Simulation summary

ordered Mg0.5Zn0.5O (11-20) surface [P-6m2, no. 187], thickness t = 7.0 Å; HSE06@PBE; E_vac − E_VBM 6.18 eV
Cs2O (11-20) surface [R-3m, no. 166], thickness t = 10.7 Å; HSE06@PBE; E_vac − E_VBM 3.21 eV
zinc-blende AlAs [F-43m], (110) surface, 12.2 Å film; HSE06@PBE; E_vac − E_VBM 5.74 eV; vs measured: AlAs (F-43m): ionisation energy 6 eV
ordered AlSe0.5S0.5, 2D sheet; rSCAN; E_vac − E_VBM 6.38 eV
ordered Ge0.5Si0.5O2 (110) surface [C2221, no. 20], thickness t = 10.0 Å; HSE06@PBE; E_vac − E_VBM 9.44 eV
HfSe2, 2D sheet; DFT-PBE; E_vac − E_VBM 5.44 eV
delta-GaSe, 2D sheet, 2 ML; HSE06@PBE; E_vac − E_VBM 5.88 eV; vs measured: GaSe (P-6m2): ionisation energy 5.4 eV (ultraviolet photoemission in ultrahigh vacuum)
Pb3SSeTe (010) surface [Imm2, no. 44], thickness t = 12.6 Å; DFT-PBE; E_vac − E_VBM 4.55 eV